Compound  Symmetry  measured  Theory  Result
Na3Y(BO3)2  P21/c  -  r²SCAN  ε_inf 2.73; frequency of the softest optical mode at the Brillouin-zone center 6 cm-1; highest optical phonon frequency for q → 0 including the nonanalytic term 1388 cm-1; average polar-mode frequency ⟨ω⟩ 6 cm-1
Ti3B4C  R-3m  -  r²SCAN  maximum phonon frequency ω_max at the Gamma point (no NAC) 898 cm-1; lowest optic-mode frequency ω_opt,min 230 cm-1; phonon ω_rms 539 cm-1
tetragonal BaK6S4  P4_2/nmc  -  r²SCAN  E_form -1.4 eV atom⁻¹
orthorhombic barium metatantalate (BaTa2O6)  Pbam  BaTa2O6 (hexagonal, P6/mmm): density 7.65 g/cm³ (experimental density)  r²SCAN  theoretical density 7.92 g/cm3; cohesive energy per atom 7.17 eV atom⁻¹
tetragonal GaAgSiSe4  I-4  -  r2SCAN, for one domain at 0 K  unsigned longitudinal piezoelectric modulus d in the c direction 0.0 pC/N
cubic BAs  F-43m  band gap 1.82 eV (cubic (zinc blende), single crystal, 300 K, UV-visible absorption)  DD-r2SCANH with spin-orbit coupling  theoretical bandgap energy 1.8 eV
orthorhombic Mo2HfB3  Cmcm  -  r2SCAN, from the optical spectrum  Drude plasma energy ħω_p 4.19 eV
trigonal Be2Cu2Sr3As4  P-3m1  -  r²SCAN  atomic volume 21 A^3/atom
monoclinic platinum dioxide (PtO2)  C2/m  PtO2 (phase not stated): formation enthalpy -133.3 kJ/mol  r²SCAN  E_form -0.6 eV atom⁻¹
orthorhombic rubidium tungstate (Rb2WO4)  Fddd  Rb2WO4 (C2/m): volume 20.38 Å³/atom (diffraction)  r²SCAN  atomic volume 22 A^3/atom
tetragonal Mo4Ta  I4/mmm  -  r2SCAN, from the optical spectrum  Drude plasma energy ħω_p 6.54 eV
Li2MoF5  C2/m  -  r2SCAN+U  theoretical density 3.45 g/cm3; signed distance to the hull of all other phases (positive above) 41 meV atom⁻¹